DFT results

compound, space group, system, functional, remark, result, expt.
diiron arsenide (Fe₂As), P4/nmm, -, "r2SCAN, Reuss's bound at 300 K", -, bulk modulus 102 GPa, bulk modulus = 168.6 GPa (high-pressure synchrotron X-ray diffraction)
ZnTe, F-43m, -, PBEsol, -, static permittivity 11.5, static permittivity = 10.1
rhombohedral praseodymium aluminate, -, -, r2SCAN, -, lattice constant a 5.353 Å; lattice constant c 12.996 Å, "a = 5.334, c = 12.97 Å (rhombohedral, hexagonal cell)"
chalcopyrite copper gallium sulfide, I-42d, -, HSE06+D3, -, volume 18.2 Å³ per atom, volume = 18.72 Å³/atom (diffraction)
hexagonal holmium manganite, P6₃cm, -, r2SCAN+U, -, bulk modulus 172 GPa, -
thenardite-type cadmium orthosilicate, -, -, PBE+D3, -, energy of formation -1.87 eV per atom, -
cubic rubidium hexabromotellurate, -, on the r2SCAN+rVV10 structure, G0W0 from HSE06, -, calculated least direct gap 3.80 eV, -
Mn7SiO12, I41/acd, -, PBE0, -, elastic constant C33 329 GPa; elastic constant C44 82.9 GPa; elastic constant C66 59.6 GPa, -
wurtzite GaN, P63mc, -, r2SCAN, the highest of several in any direction, LO phonon at Γ 739 cm⁻¹, zone-centre LO phonon = 744 cm⁻¹ (298 K)
tantalum pentachloride (TaCl₅), C2/m, -, "MACE-MPA-0 (a learned potential that was trained on PBE), at its own relaxed structure and not DFT's", -, volume 34.1 Å³ per atom, "volume = 26.38 Å³/atom (193 K, diffraction)"
Hg₃AsS₄Cl, P6₃mc, -, LAK, -, lattice constant a 7.657 Å; lattice constant c 9.343 Å, "a = 7.45, c = 9.022 Å (single crystal, 293 K, single-crystal X-ray diffraction)"
yellow-phase cesium tin iodide, Pnma, on the r2SCAN+rVV10 structure, DD-RSH-CAM with spin-orbit coupling, -, calculated band gap 3.12 eV, -
K₂CuNbS₄, Fddd, on the r2SCAN+rVV10 structure, B3LYP, -, calculated band gap 3.37 eV, -
hexagonal titanium diboride, -, -, LDA, -, elastic constant C33 495 GPa; elastic constant C44 289 GPa; elastic constant C66 313 GPa, "C33 = 440 GPa (single crystal), C44 = 263.2 GPa (single crystal, 300 K, rectangular parallelepiped resonance), C66 = 299 GPa (single crystal, 300 K, rectangular parallelepiped resonance)"
cubic hafnium(IV) nitride, -, -, HSE06, -, calculated band gap 1.95 eV, "band gap = 1.8 eV (at an unstated temperature, by x-ray absorption and emission)"
inverse spinel copper ferrite, Imma, -, "r2SCAN+U, with PBEsol+U's ε∞", -, static permittivity 16.6, "CuFe2O4 (phase not stated): static permittivity = 9.29 (298 K, at 6.6 cm wavelength, quenched from 1000 °C)"
lanthanum copper oxyselenide (LaCuOSe), P4/nmm, -, AM05, -, calculated band gap 1.44 eV, band gap = 2.8 eV (ZrCuSiAs type)
zinc-blende cadmium selenide, F-43m, -, HSEsol, -, volume 28.0 Å³ per atom, CdSe (P63mc): volume = 28.05 Å³/atom (diffraction)
dinickel silicide (Ni₂Si), Pnma, -, HSE06+D3, -, elastic constant C33 418 GPa; elastic constant C44 79.7 GPa; elastic constant C66 104 GPa, -
monoclinic zinc tungstate, -, -, B3LYP, "of the electrons alone, at long wavelengths", refractive index 2.11; birefringence 0.160, "refractive index = 2.19 (single crystal, at 633 nm)"
antifluorite potassium selenide, -, -, AM05, -, energy of formation -1.07 eV per atom, formation enthalpy = -375 kJ/mol (cubic)
half-Heusler TiPtSn, F-43m, -, LAK, -, lattice constant a 6.256 Å, a = 6.16 Å (diffraction)
NaAlGe, P4/nmm, -, r2SCAN+rVV10, -, lattice constant a 4.134 Å; lattice constant c 7.320 Å, "a = 4.164, c = 7.427 Å (diffraction)"
cubic strontium titanate, Pm-3m, -, PBE+D3, "of the electrons alone, at long wavelengths", refractive index 2.50; birefringence 0.000, "refractive index = 2.49 (average index); SrTiO3 (phase not stated): size of the birefringence = 0.0024 (single crystal, fully 18O-substituted, approximate low-temperature maximum, under 1.40 kV/cm along [110], rotating analyzer)"